Computed values

r2SCANh gives LiNbN₂ (#11) a magnetic moment of 0.00 μB per atom.
r2SCAN gives ordered Hf₀.₅Zr₀.₅Ni₂Si₂ (#123) a formation energy of -0.81 eV per atom.
HSE06 gives monoclinic NaSbS2 (C2/c) a theoretical least direct gap of 1.44 eV. In the lab, NaSbS2 (alloy, Fm-3m) shows a smallest direct gap of 2.0 eV (film, optical absorption).
r2SCAN predicts that LiLa (#221) has a volume of 30.2 Å³ per atom.
optB86b-vdW gives Pd₂TeCl₂ (#44) a volume of 22.5 Å³ per atom.
spin-polarised G0W0@r2SCAN (with PBEsol+U's spin-orbit coupling added) gives calcite-type FeBO3 (R-3c) (start: r²SCAN) a band gap by G0W0 from r2SCAN with spin-orbit coupling of 3.26 eV, a splitting of the conduction edge between the spins by G0W0 from r2SCAN with spin-orbit coupling of 0.00 eV and a margin from the conduction edge up to the lowest empty d level by G0W0 from r2SCAN with spin-orbit coupling of 0.00 eV.
HSE06 predicts that Na₃LaAs₂ (#164) has a theoretical band gap of 1.44 eV.
PBE predicts that Mn2Ga2S5 (P-3m1) has a magnetic moment of 0.00 μB per atom.
r2SCAN+rVV10 predicts that Tl₃AuSe₂ (#167) has a magnetic moment of 0.00 μB per atom.
r2SCAN+rVV10 predicts that GaTeCl (#156) has a volume of 30.6 Å³ per atom. Experiment gives GaTeCl (Pnnm) a volume of 28.80 Å³/atom (diffraction).
r2SCAN+U predicts that La₄Fe₃O₁₂ (#148) has a density of 6.72 g/cm³, an energy above competing phases of 60 meV/atom and a states at Fermi level of 0.18 per eV per atom.
PBE gives Lu₃O₃BrCl₂ (#59) a formation energy of -2.92 eV per atom.
r2SCAN gives DyMn₄O₈ (#8) a density of 5.80 g/cm³ and an energy above competing phases of 85 meV/atom.
a learned potential, which relaxed it where DFT didn't predicts that MgNb₃O₆ (#71) has a volume, as a learned potential alone relaxes it of 11.42 Å³ per atom, a formation energy, as a learned potential alone relaxes it of -2.706 eV per atom and an energy above rivals, as a learned potential alone relaxes it of 68 meV per atom.
HSE06 gives Ba₂LaOsO₆ (#148) a volume of 15.7 Å³ per atom.
HSE06 gives sodium arsenide (Na₃As) (#225) a theoretical least direct gap of 0.87 eV.
HSE06 gives Rb₂Mg₃GeP₄ (#21) a theoretical least direct gap of 2.02 eV.
r2SCAN predicts that NaSb(BO3)2 (R-3) has a magnetic moment of 0.00 μB per atom.
r2SCAN+rVV10 predicts that Rb5Sc3Mo2S10 (C2/m) has a largest atomic moment of 1.61 μB.
r2SCAN predicts that EuMgPt (#62) has a shear modulus of 29 GPa and a Young's modulus of 76 GPa.
r2SCAN gives ReAlSi (#107) (no spin) a formation energy of -0.51 eV per atom.
r2SCAN+rVV10 predicts that Cs₄BiZnCl₃ (#156) has a formation energy of -1.66 eV per atom.
r2SCANh gives NiAs-type chromium antimonide (#194) a volume of 21.1 Å³ per atom. Measurements on it find a volume of 19.88 Å³/atom (diffraction).
r2SCAN predicts that Pd₄Pt₃Cu₄ (#71) has a density of 13.72 g/cm³, an energy above competing phases of 39 meV/atom, a cohesive energy of 4.54 eV/atom and a states at Fermi level of 0.86 per eV per atom.